How well do first-principles methods describe C16H6F10N2 (P-1)?

### Volume
| source | value | notes |
|---|---|---|
| expt. | 11.07 Å³/atom | 153 K, diffraction |
| r2SCAN+rVV10 | 10.36 Å³/atom | calculated |